With DFT-HSE06, we obtain for the (110) surface of Ta4MoVC6 [C2/m, no. 12] (8.8 Å thick) a theoretical bandgap energy of 0.0 eV.
With DFT-r2SCAN, we obtain for the (100) surface of CaFePN [P4/nmm, no. 129] (7.3 Å thick) a theoretical bandgap energy of 0.0 eV.
With DFT-r2SCAN, we obtain for LaB4C4 [P-6m2, no. 187] a theoretical bandgap energy of 0.0 eV.
Calculations on LiTbSe2 [R-3m, no. 166] with DFT-r2SCAN yield a theoretical bandgap energy of 0.0 eV.
Calculations on the (10-10) surface of PdAuIn2 [P-3m1, no. 164] (3.6 Å thick) with DFT-HSE06 yield a theoretical bandgap energy of 0.0 eV.
Calculations on the (11-20) surface of CdZn2Se3 [P3m1, no. 156] (6.1 Å thick) with DFT (LDA) yield a theoretical bandgap energy of 1.6 eV.
Calculations on the (110) surface of Mo2GeSi3 [P4mm, no. 99] (6.8 Å thick) with mBEEF yield a theoretical bandgap energy of 0.0 eV.
With DFT-HSE06, we obtain for the (010) surface of RuSb [Pnma, no. 62] (5.7 Å thick) a theoretical bandgap energy of 0.0 eV. Experiment gives bulk RuSb (Pnma) a band gap of 0 eV (a metal, no gap).
Calculations on PoSe3 [Im-3m, no. 229] with DFT-PBEsol yield a theoretical bandgap energy of 0.0 eV.
Calculations on SrBF5 [Amm2, no. 38] with GW (G0W0@HSE06) yield a theoretical bandgap energy of 11.4 eV.
With rev-vdW-DF2, we obtain for the (110) surface of CrRh8 [I4/mmm] (11.3 Å film) a theoretical bandgap energy of 0.0 eV.
With DFT-HSE06, we obtain for the (11-20) surface of Cs2PbF6 [P-3m1] (9.6 Å film) a theoretical bandgap energy of 5.6 eV.
Calculations on the (0001) surface of diindium selenide [P63/mmc, no. 194] (16.9 Å thick) with DFT-PBEsol yield a theoretical bandgap energy of 0.0 eV.
Calculations on Ba2HfZrS6 [P4mm, no. 99] with M08-SO yield a theoretical bandgap energy of 3.5 eV.
With DFT-HSE06, we obtain for the (110) surface of ScPt2In [P4/mmm, no. 123] (21.9 Å thick) a theoretical bandgap energy of 0.0 eV.
With BEEF-vdW, we obtain for the (11-20) surface of HgZn3STe3 [P3m1, no. 156] (8.5 Å thick) a theoretical bandgap energy of 1.4 eV.
Calculations on the (110) surface of Ag6ZnSn2 [Immm, no. 71] (5.7 Å thick) with DFT-HSE06 yield a theoretical bandgap energy of 0.0 eV.
Calculations on a sheet of Sc2CF2 [P-3m1] (4 layers) with DFT (LDA) yield a theoretical bandgap energy of 0.9 eV.
With DFT-HSE06, we obtain for the (110) surface of Ca2Cr3O8 [C2/m, no. 12] (10.2 Å thick) (remark: doubtful: the cells may be in different spin or electronic states, so their differences needn't come from the stated change) a theoretical bandgap energy of 1.3 eV.
Calculations on Y3Ni [Pnma, no. 62] with DFT (LDA) yield a theoretical bandgap energy of 0.0 eV. Experiment gives it a band gap of 0 eV (metallic, no gap).
With DFT-HSE06, we obtain for NiSbO4 [I41md, no. 109] (remark: doubtful) a theoretical bandgap energy of 0.7 eV.
Calculations on a (110) slab of ScPt (around 14 angstroms thick, outermost platinum swapped out for iridium) with DFT-HSE06 yield a theoretical bandgap energy of 0.0 eV.
With DFT-r2SCAN, we obtain for La2Pd6Al [P-3m1, no. 164] a theoretical bandgap energy of 0.0 eV.
With HSE06+D3, we obtain for scandium oxyiodide [C2/m, no. 12] a theoretical bandgap energy of 3.1 eV.